Benchmark for D022 VNi3

Volume. Measurements give 11.31 Å³/atom (diffraction) and 11.14 Å³/atom (diffraction). Calculations give 10.85 Å³/atom with r2SCAN, 11.4 Å³/atom with rVV10, 11.35 Å³/atom with LAK, 11.23 Å³/atom with PBE, 10.8 Å³/atom with N12, 10.76 Å³/atom with HSE06, 10.43 Å³/atom with LDA, 11.72 Å³/atom with BLYP, 10.86 Å³/atom with PET-OMATPES (a learned potential that was trained on r2SCAN), at its own relaxed structure and not DFT's, 12 Å³/atom with MEAM (force field), 10.74 Å³/atom with PBE0, 10.76 Å³/atom with PBEsol, 10.78 Å³/atom with OFR2 and 10.75 Å³/atom with PET-OMAD-S (machine-learned potential).

Lattice constant a. Measurements give 3.542 Å (D022), 3.543 Å, 3.55 Å (TiAl3 type (DO22)) and 3.54 Å (D0_22). Calculations give 3.477 Å with HSE06, 3.529 Å with PBE, 3.475 Å with PBE0, 3.48 Å with PBEsol, 3.47 Å with revPBE+D3, 3.493 Å with r2SCAN0, 3.477 Å with AM05, 3.444 Å with LDA, 3.541 Å with LAK, 3.522 Å with optB88-vdW, 3.481 Å with r2SCAN+D4, 3.506 Å with rev-vdW-DF2, 3.49 Å with r2SCAN and 3.611 Å with vdW-DF2.

Lattice constant c. In the lab it is 7.173 Å (D022) and 7.221 Å. Calculations give 7.087 Å with revPBE+D3, 7.11 Å with PBEsol, 7.115 Å with MS2, 7.155 Å with optB86b-vdW, 7.198 Å with optB88-vdW, 7.117 Å with HSE06, 7.272 Å with RPBE, 7.214 Å with PBE, 7.125 Å with PBE+D3, 7.156 Å with vdW-DF3-opt2, 7.131 Å with r2SCAN, 7.115 Å with PBE0, 7.252 Å with BEEF-vdW and 7.093 Å with r2SCAN+D3.